{"formula": "MgCa2ZnO4", "sg": "Pmm2", "xc": "rev-vdW-DF2", "energy of formation [eV per atom]": -2.5}
{"formula": "LaInSe2", "sg": "Pm", "xc": "PET-OMat-S (machine-learned potential)", "bulk modulus [GPa]": 54}
{"formula": "Sr2BiPO6", "sg": "Cmc21", "case": "on the lattice of Ca2BiPO6", "xc": "r2SCAN", "hole mass (harmonic mean over directions) [m_e]": 6.049}
{"formula": "wurtzite ZnS", "xc": "PET-OMat-S (machine-learned potential)", "volume [Å³ per atom]": 20, "measured": "volume = 19.81 Å³/atom (diffraction)"}
{"formula": "SrAg2IrF8", "sg": "P2/m", "case": "fixed BaAg2IrF8 cell", "xc": "PBEsol", "calculated band gap [eV]": 0.0}
{"formula": "Mo5Sn", "sg": "Cmmm", "xc": "PBEsol", "energy of formation [eV per atom]": 0.1}
{"formula": "La3Zn2Cd4", "sg": "C2/m", "xc": "PBEsol", "energy of formation [eV per atom]": -0.3}
{"formula": "Hf3NiN", "sg": "Cmcm", "xc": "r2SCAN", "density of states within about 0.2 eV of the Fermi level [states/eV per atom]": 0.422, "shear modulus (Hill average) [GPa]": 101.6, "Young's modulus (Hill average) [GPa]": 257.3, "Poisson's ratio (Hill average)": 0.266, "longitudinal speed of sound in a polycrystal [km/s]": 4.943, "transverse speed of sound in a polycrystal [km/s]": 2.789}
{"formula": "Sc2ZrTiCo4", "sg": "P4/mmm", "xc": "PBEsol+DMFT", "largest lasting moment of a d shell in the paramagnet [μB]": 0.400, "largest instantaneous moment of a d shell [μB]": 1.623, "mass enhancement of the quasiparticles": 1.671}
{"formula": "LiScTiCoCu2Al3", "sg": "Pm", "xc": "PET-OMat-S (machine-learned potential)", "lowest optical phonon at the zone centre (negative if imaginary) [cm⁻¹]": 124.4}
{"formula": "Sr2CdSeO6", "sg": "Fm-3m", "xc": "r²SCANh", "calculated band gap [eV]": 2.0}
{"formula": "SrAg6As2", "sg": "P4/mmm", "case": "at 3 gigapascals", "xc": "r2SCAN", "lattice constant a [Å]": 4.188, "lattice constant c [Å]": 9.929, "density [g/cm³]": 8.434, "mean distance to the nearest neighbour [Å]": 2.780}
{"formula": "kawazulite (Bi2Te2Se)", "case": "uniaxial strain ε = -1.5% along [1-100]", "xc": "MACE-MPA-0+D3(BJ) (machine-learned potential)", "volume [Å³ per atom]": 32}
{"formula": "BaSrGe4O6", "sg": "Amm2", "xc": "HSE06", "density [g/cm³]": 4.862, "mean distance to the nearest neighbour [Å]": 2.001, "lattice constant a [Å]": 7.741, "lattice constant b [Å]": 6.037, "lattice constant c [Å]": 8.938, "mean distance from the Ge site to its 3 nearest neighbours [Å]": 1.887}
{"formula": "ordered HfTe0.25Se0.75", "sg": "C2", "case": "ε_biax = +1.6% in the (010) plane", "xc": "r2SCAN", "energy relative to the unstrained cell [meV/atom]": 7.555, "mean in-plane stress, positive in tension [GPa]": 3.645}
{"formula": "Ta2Co3Al3", "sg": "P4mm", "xc": "PBEsol", "energy of formation [eV per atom]": -0.3}
{"formula": "MoNiAg2Al6", "sg": "Amm2", "xc": "r²SCAN+SOC", "density of states within about 0.2 eV of the Fermi level [states/eV per atom]": 0.288}
{"formula": "Cs2SnBr4I2", "sg": "I4/mmm", "xc": "BLYP", "volume [Å³ per atom]": 47}
{"formula": "TiMo7", "sg": "Cmmm", "case": "ε_biax = -3% in the (100) plane", "xc": "r2SCAN", "lattice constant a [Å]": 3.228, "lattice constant b [Å]": 4.365, "lattice constant c [Å]": 17.20, "density [g/cm³]": 9.859, "mean distance to the nearest neighbour [Å]": 2.686, "shortest distance from Mo to its first shell of neighbours [Å]": 2.680}
{"formula": "ZnBi2O4", "sg": "C2/m", "xc": "HSE06+BSE", "binding energy of the lowest direct exciton [eV]": 0.346, "refractive index at 589 nm with excitons": 2.493}
{"formula": "Ba4NiP", "sg": "P2/m", "xc": "SG4", "volume [Å³ per atom]": 45}
{"formula": "VFeCoGe", "sg": "P4mm", "xc": "PBEsol", "calculated band gap [eV]": 0.0}
{"formula": "rock-salt GaTe", "sg": "Fm-3m", "xc": "LAK", "volume [Å³ per atom]": 27, "measured": "GaTe (C2/m): volume = 29.94 Å³/atom (diffraction)"}
{"formula": "Hg2MgSTe2", "sg": "I-4m2", "xc": "optPBE-vdW", "volume [Å³ per atom]": 33}
{"formula": "BaMg2Si2O7", "sg": "C2/c", "case": "uniaxially strained by +2% along [100], zero transverse strain", "xc": "DD-r²SCANH", "calculated smallest direct gap [eV]": 8.608}
{"formula": "W2MnRu3", "sg": "P4/mmm", "xc": "PBEsol", "remark": "not the ground state", "density of states within about 0.2 eV of the Fermi level [states/eV per atom]": 0.990, "spin polarisation near the Fermi level [%]": 0.88, "magnetocrystalline anisotropy (positive for an easy axis) [meV/atom]": 0.026, "magnetocrystalline anisotropy per volume (positive for an easy axis) [MJ/m³]": 0.305, "orbital moment of the most magnetic element [μB]": 0.009}
{"formula": "CdSn3Zn2O6", "sg": "Cmm2", "xc": "vdW-DF-cx", "remark": "doubtful: it includes the strain energy of another functional's geometry", "energy of formation [eV per atom]": -1.1}
{"formula": "ordered Mo0.5W0.5Cr2", "sg": "Pmma", "xc": "PBEsol", "lattice constant a [Å]": 4.757, "lattice constant b [Å]": 4.757, "lattice constant c [Å]": 6.735, "density [g/cm³]": 10.63, "mean distance to the nearest neighbour [Å]": 2.513}
{"formula": "Lu2GeBr2", "sg": "P-3m1", "xc": "r²SCAN+D3(BJ)", "remark": "doubtful: the gap is so narrow that the bands may be inverted", "hole mass (harmonic mean over directions) [m_e]": 0.486}
{"formula": "CrPt5", "sg": "Cmmm", "xc": "PET-OMat-S (machine-learned potential)", "lowest optical phonon at the zone centre (negative if imaginary) [cm⁻¹]": 89.19}
{"formula": "half-Heusler ZrPtPb", "xc": "RPA@r²SCAN", "energy of formation [eV per atom]": -0.8}
{"formula": "C8H8N2O2", "sg": "C2/c", "case": "at 4.5 gigapascals", "xc": "rVV10", "calculated smallest direct gap [eV]": 2.429}